Calculated properties

| crystal | symmetry | experiment | functional | volume [Å³/atom] |
|---|---|---|---|---|
| V8Hf3KO24 | P1 | - | HSE | 14.2 |
| CsCeZnSe2S | Cmcm | - | r²SCAN | 31.0 |
| CaSrBN2I | R3m | - | r²SCAN | 21.8 |
| AlCo3Nb2 | P6_3/mmc | - | r²SCAN | 13.8 |
| PtPd2As | Pnma | - | r²SCAN | 15.8 |
| NbK5O5 | C2/c | - | r²SCAN | 18.5 |
| Cu2Cd2Zn5GeS10 | Pmm2 | - | r2SCAN+rVV10 | 20.0 |
| 2H-FeCuO2 | - | volume = 11.42 Å³/atom (diffraction) | r²SCAN | 11.3 |
| MoTaSn15Zr7O48 | P1 | - | r²SCAN | 12.2 |
| low-temperature phase MnBi | P63/mmc | volume = 24.50 Å³/atom (diffraction) | r²SCAN | 24.3 |
| Ni4KGe3 | P4/mmm | - | r²SCAN | 17.3 |
| Hf2Zr2C3Bi2 | P-3m1 | - | r²SCAN | 18.4 |
| Pd3Ni3Mo2W | Pmmm | - | r²SCAN | 13.5 |
| La3Mg3HfTaO12 | Fddd | - | r²SCAN | 13.6 |
| TiCu16Gd7O32 | P1 | - | r2SCAN+U | 10.9 |
| B2Se3 | Cc | - | r²SCAN | 17.1 |